Calculated properties

Q: What does hybrid DFT (HSE06) give for the (110) surface of InNiRhMg (F-43m) (6.6 Å film)?
A: The density of states within about 0.2 eV of the Fermi level is 0.287 states/eV per atom.

Task: estimate the HISS result for the (110) surface of Ag2BaSiSe2Te2 (Fmm2) (10.9 Å film) (remark: doubtful: it includes the strain energy of another functional's geometry).
Answer: surface energy 0.23 J/m2

Q: What does hybrid DFT (HSE06) give for a Ni_Pb center in pyrite-type lead dioxide (Pa-3) (1 in 8)?
A: The calculated widest gap near the Fermi level is 0.470 eV and the calculated gap between filled and empty levels is 0.470 eV.
Experimentally, undoped PbO2 (β, P42/mnm) has an optical gap of 1.7 eV.

Task: estimate the DFT (r2SCAN) result for a Si_As center (next to 3 Mo and 1 Nb) in NbMoAs3 (C2/m) (1 in 18).
Answer: density of states within about 0.4 eV of the Fermi level 0.437 states/eV per atom

Q: What does hybrid DFT (HSE06) give for the (010) surface of Au3InAl (P21/m) (8.5 Å film)?
A: The calculated band gap is 0.00 eV.

Q: What does hybrid DFT (HSE06) give for BiKSSe (R3m)?
A: The volume is 28.9 Å³/atom.

Task: estimate the rVV10 result for Co4ScMgB4 (P4/mmm).
Answer: density of states within about 0.4 eV of the Fermi level 0.421 states/eV per atom

Q: What does hybrid DFT (HSE06) give for the (110) surface of Al5CuPtCo (P4mm) (6.0 Å film)?
A: The calculated band gap is 0.00 eV.

Q: What does DFT (r2SCAN) give for MoNb8 (I4/mmm)?
A: The lattice constant a is 9.872 Å, the lattice constant c is 3.273 Å, the density is 8.739 g/cm³, the mean distance to the nearest neighbour is 2.818 Å and the shortest distance between two atoms is 2.798 Å.

Task: estimate the PET-OMat-S (machine-learned potential) result for NiPdPt2Co2 (P4mm).
Answer: shear modulus (Hill average) 88.45 GPa, Young's modulus (Hill average) 225.5 GPa, elastic constant C11 328.1 GPa, elastic constant C12 66.93 GPa, elastic constant C13 122.1 GPa and elastic constant C33 228.5 GPa

Q: What does hybrid DFT (HSE06) give for Ba substituting for Ca in CaPdBN (P4/nmm) (1 in 16) (remark: doubtful: it includes the strain energy of another functional's geometry)?
A: The substitution energy is 1.08 eV.

Q: What does vdW-DF-cx give for the (100) surface of AlIr2TaSr (I-4m2) (8.4 Å film)?
A: The work function is 3.22 eV.

Q: What does DFT (LDA) give for a two-dimensional (2D) nanosheet of Ga2Se5 (C2/m) (1 layer)?
A: The formation energy is -0.33 eV/atom.

Task: estimate the HISS result for the (11-20) surface of zirconium(IV) nitride (Zr3N4) (R-3m) (3.4 Å film).
Answer: ionization energy 5.01 eV

Task: estimate the DFT (r2SCAN) result for HfTi4C2N3 (C2/m).
Answer: calculated band gap 0.00 eV

Task: estimate the DFT (LDA) result for the (100) surface of Ga3ZnCa (I-4m2) (8.3 Å film) (remark: doubtful: it includes the strain energy of another functional's geometry).
Answer: surface energy 1.07 J/m2

Q: What does DFT (r2SCAN) give for a two-dimensional (2D) nanosheet of AgScP2Se6?
A: The electron affinity is 4.01 eV.

Q: What does hybrid DFT (HSE06) give for a neutral H_i center in ordered Sn0.4Si0.6 (Cm) (30-atom cell)?
A: The density of states within about 0.4 eV of the Fermi level is 0.118 states/eV per atom.

Q: What does DFT-PBEsol give for the (010) surface of MgZn4O5 (Immm) (4.3 Å film)?
A: The electron affinity is 3.92 eV.
Experiment gives Zn0.8Mg0.2O (P63mc) an electron affinity of 3.7 eV (film, UPS and UV-vis Tauc gap).

Q: What does hybrid DFT (HSE06) give for GaMg2Ba2 (C2/c)?
A: The calculated band gap is 0.00 eV.

Task: estimate the DFT (r2SCAN) result for Sn2BiSbSeS4 (Cm).
Answer: energy of mixing from Sn2BiSbSe5 and Sn2BiSbS5 in the Cm structure -1.796 meV/atom

Task: estimate the MACE-MPA-0 (machine-learned potential) result for WTiGe4 (F222).
Answer: volume 15.7 Å³/atom

Task: estimate the BLYP result for a neutral V_Br center in a sheet of scandium oxybromide (ScOBr) (24-atom cell) (remark: doubtful).
Answer: ionization energy 3.88 eV

Q: What does vdW-DF give for the (110) surface of IrMnMoSi (F-43m) (8.4 Å film) (remark: doubtful)?
A: The work function is 4.43 eV.

Task: estimate the hybrid DFT (HSE06) result for Nb2Al3Pt3 (Pmmn).
Answer: volume 15.6 Å³/atom

Q: What does hybrid DFT (HSE06) give for a neutral V_O center in SrHOI (C2/m) (32-atom cell, from the pure elements) (remark: doubtful: it includes the strain energy of another functional's geometry)?
A: The formation energy is 4.19 eV.

Task: estimate the BEEF-vdW result for AgSc2Si2 (P4/mbm).
Answer: density of states within about 0.4 eV of the Fermi level 0.493 states/eV per atom

Q: What does hybrid DFT (HSE06) give for IrSc2Mg (P4/mmm)?
A: The density of states within about 0.2 eV of the Fermi level is 0.405 states/eV per atom.

Task: estimate the BLYP result for a Cd_In center in InSc3O2 (Pmmn) (1 in 4).
Answer: density of states within about 0.4 eV of the Fermi level 0.371 states/eV per atom

Task: estimate the SevenNet-l3i5 (machine-learned potential) result for In2Sc3Te6 (C2/m).
Answer: formation energy -0.89 eV/atom

Q: What does DFT (r2SCAN) give for a N_B center in yttrium hexaboride (YB6) (Pm-3m) (1 in 48)?
A: The lattice constant a is 4.093 Å, the mean distance from the doped site to its 5 nearest neighbours is 1.665 Å and the change in volume per atom is 0.300 %.

Q: What does hybrid DFT (HSE06) give for a neutral In_Ga center (site 1 of 2) in GaInBAs3 (P1) (24-atom cell)?
A: The calculated widest gap near the Fermi level is 0.623 eV and the calculated gap between filled and empty levels is 0.623 eV.